First-principles data

CoNi5Cu10 (space group Cmmm) was studied in GGA-PBEsol, where its volume equals 11 Å³/atom.
Within EAM (force field), TaW5 (space group P4/mmm) is found to have a volume of 16 Å³/atom.
Within PET-OMAD-S (machine-learned potential), TlIn4Sc5 (space group P4/mmm) is found to have a volume of 22 Å³/atom.
Within optB88-vdW, PdRhV6 (space group Pm-3) is found to have a volume of 14 Å³/atom.
Within GGA-PBEsol, TiW2TaC4 (space group C2/m) is found to have a volume of 10 Å³/atom.
Experiment gives C10H2I2O2S2 (P21/c) at ambient pressure a volume of 16.37 Å³/atom (93 K, diffraction). C10H2I2O2S2 (space group P21/c) (at 6 GPa) was studied in HSE06+D3(BJ), where its volume equals 13 Å³/atom.
Within GAM, RuK2Cl6 (space group P-3m1) is found to have a volume of 27 Å³/atom.
Within r2SCAN+rVV10, Nb3Ti2Se7Te3 (space group P3m1) is found to have a volume of 24 Å³/atom.